Simulation summary

compound & symmetry & system & method & remark & result & measured \\
\hline
CdHg$_2$STe$_2$ & Imm2, #44 & gallium substituting for mercury (GaHg) (next to 4 Te), sublattice concentration 1/10 & HSE06 & - & calculated largest spacing between adjacent energy levels near the Fermi level 0.248 eV; calculated occupied-unoccupied gap 0.000 eV & - \\
Ge$_2$LaRu$_2$(1 0 0) slab & I4/mmm, #139 & 4.3-Å-thick slab & r²SCAN+SOC & - & workfunction 4.2 eV & - \\
KYGeS4 & P21 & neutral S vacancy (site 1 of 4), 28-atom cell, from the pure elements & LDA & doubtful: it includes the strain energy of another functional's geometry & energy of formation 2.1 eV & - \\
Cr$_3$GaSe$_8$Ti & R3m, #160 & neutral gallium self-interstitial (Ga$_\text{i}$), periodic cell with 26 atoms & PBEsol & - & density of states N(E) averaged over approximately E$_F$ ± 0.4 eV 0.323 states/eV per atom; spin polarisation of the electronic states near the Fermi level -29.27 %; M$_{tot}$ per cell 17.08 μB; largest atomic spin magnetic moment 2.709 μB & - \\
MnN$_4$H$_8$Cl$_2$ (bis(hydrazine)manganese(II) chloride) & C2/m, #12 & - & SCAN+rVV10 & - & calculated largest spacing between adjacent energy levels near the Fermi level 2.998 eV; calculated occupied-unoccupied gap 2.998 eV & - \\
Al$_2$CaTe$_4$(1 0 0) slab & I422, #97 & 8.0-Å-thick slab & mTASK & - & EA 2.5 eV & - \\
N$_2$TeZr$_2$ & P-3m1, #164 & neutral nitrogen monovacancy (VN), 30-atom cell, μ$_i$ = μ$_i$(pure element) & SCAN+rVV10 & doubtful: it includes the strain energy of another functional's geometry & energy of formation 3.5 eV & - \\
N$_3$Nb$_2$Zr & P-6m2, #187 & neutral antisite niobium on the zirconium sublattice (NbZr), periodic cell with 48 atoms & r²SCAN+rVV10 & - & density of states N(E) averaged over approximately E$_F$ ± 0.4 eV 0.291 states/eV per atom & - \\
CuMgP$_2$Y(11-20) slab & P3m1, #156 & 16.0-Å-thick slab & WC & - & calculated energy band gap 0.5 eV & - \\
M-type lutetium tantalate & - & bismuth substituting for lutetium (BiLu), sublattice concentration 1/4 & PBEsol & - & energy of substitution 6.4 eV & - \\
Ag$_4$MgNi$_3$Pd & Imm2, #44 & - & PBEsol & - & density of states N(E) averaged over approximately E$_F$ ± 0.4 eV 1.008 states/eV per atom; spin polarisation of the electronic states near the Fermi level -13.51 %; largest atomic spin magnetic moment 0.144 μB; ΔE$_{mix}$ vs. I4/mmm MgPd$_4$Ag$_4$ and I4/mmm MgNi$_4$Ag$_4$ 7.873 meV/atom & - \\
Ta3Nb4C3N4 & P3m1 & S substituting for N (site 3 of 4), 8.33% S & r2SCAN & - & density of states N(E) averaged over approximately E$_F$ ± 0.4 eV 0.411 states/eV per atom & - \\
Pt$_2$Ta & Immm, #71 & neutral tantalum monovacancy (VTa), Ta-rich environment, 27 atoms per supercell & r2SCAN & - & energy of formation 3.5 eV & - \\
Ba$_2$Mg$_4$SbSn$_3$ & P-4m2, #115 & neutral antimony monovacancy (VSb), 40-atom cell, μ$_i$ = μ$_i$(pure element) & optB88-vdW & doubtful: it includes the strain energy of another functional's geometry & energy of formation 1.4 eV & - \\
CrCo5 & Pm & - & r2SCAN & doubtful & density of states N(E) averaged over approximately E$_F$ ± 0.4 eV 0.912 states/eV per atom; spin polarisation of the electronic states near the Fermi level -42.87 %; largest atomic spin magnetic moment 2.237 μB & - \\
PtRhW & I4mm, #107 & - & PET-OMat-S (machine-learned potential) & - & G$_{VRH}$ 121.2 GPa; E$_{Hill}$ 312.2 GPa; elastic stiffness coefficient c$_{11}$ 450.1 GPa; elastic stiffness coefficient c$_{12}$ 121.9 GPa; elastic stiffness coefficient c$_{13}$ 166.2 GPa; elastic stiffness coefficient c$_{33}$ 397.7 GPa & - \\
CoAl6Ge2 & P-62m & - & PBEsol & - & density of states N(E) averaged over approximately E$_F$ ± 0.2 eV 0.234 states/eV per atom & - \\
LaNiSi2 & R-3m & (11-20) surface, 7.8 Å film & PBEsol & - & density of states N(E) averaged over approximately E$_F$ ± 0.2 eV 0.420 states/eV per atom & - \\
ZrSi2-type hafnium digermanide(1 0 0) slab & - & 5.7-Å-thick slab & HSE06 & - & density of states N(E) averaged over approximately E$_F$ ± 0.2 eV 0.597 states/eV per atom & - \\
LaMg$_2$ & P6$_3$/mmc, #194 & aluminum substituting for magnesium (AlMg) (site 1 of 2), sublattice concentration 1/24 & PET-OMat-S (machine-learned potential) & - & energy of substitution -0.5 eV & - \\
Cl$_6$InNa$_3$ & R3, #146 & neutral chlorine self-interstitial (Cl$_\text{i}$), periodic cell with 30 atoms & mBJ & - & M$_{tot}$ per cell 1 μB; largest atomic spin magnetic moment 0.542 μB & - \\
CaO$_4$Ti$_2$ & Cmcm, #63 & bismuth substituting for calcium (BiCa), sublattice concentration 1/6 & HSE12s & - & density of states N(E) averaged over approximately E$_F$ ± 0.4 eV 0.110 states/eV per atom & - \\
Mg$_3$SeTe$_2$(0 1 0) slab & Cc, #9 & 13.3-Å-thick slab & r2SCAN & - & calculated direct band gap 3.036 eV & - \\
NiPt & I4$_1$/amd, #141 & - & LDA & - & density of states N(E) averaged over approximately E$_F$ ± 0.2 eV 1.630 states/eV per atom; average electron speed at the Fermi level 2.375 10⁵ m/s; spin polarisation of the electronic states near the Fermi level -26.51 %; largest atomic spin magnetic moment 0.577 μB; E$_{MAE}$ (easy axis > 0) -0.092 meV/atom; E$_{MCA}$/V (easy axis positive) -1.174 MJ/m³ & Ni0.5Pt0.5 (alloy, Fm-3m): ordered moment = 0.28 μB (for Ni, magnetic diffuse neutron scattering) \\
Ag$_2$CuIn$_4$(1 0 0) slab & C2/m, #12 & 11.9-Å-thick slab & HSE03 & - & calculated energy band gap 0.0 eV & - \\
Cl$_4$Cs$_2$O$_2$Os & I4/mmm, #139 & - & r2SCAN & - & reciprocal of the direction-averaged inverse hole effective mass 2.765 m0 & - \\
wurtzite cadmium selenide & - & - & HSE06 & - & volume per atom 29 Å3/atom & volume = 28.05 Å³/atom (diffraction) \\
ordered Hf$_{0.5}$Zr$_{0.375}$Ti$_{0.125}$ & Pmn2$_1$, #31 & - & SevenNet-l3i5 (machine-learned potential) & - & G$_{VRH}$ 23.32 GPa; E$_{Hill}$ 64.89 GPa; Voigt-Reuss-Hill Poisson ratio ν$_{VRH}$ 0.391; longitudinal wave speed c$_L$ in a polycrystal 3.676 km s⁻¹; isotropic aggregate V$_S$ 1.553 km s⁻¹; Debye characteristic temperature from elastic data 185.9 K & - \\
Ba2As & Fm-3m & - & vdW-DF3-opt2 & - & calculated energy band gap 0.0 eV & - \\
KTe$_2$Zr & R3m, #160 & - & r2SCAN & - & lattice parameter a 4.155 Å; c lattice constant 25.42 Å & - \\
SrLaGaO$_4$ (strontium lanthanum gallate) & I4mm, #107 & (1 0 0) facet, 3.8-Å-thick slab & HSE06 & - & calculated direct band gap 4.212 eV & - \\
AgIn$_2$SnSr & I4mm, #107 & - & PBEsol & - & E$_f$ -0.4 eV atom⁻¹ & - \\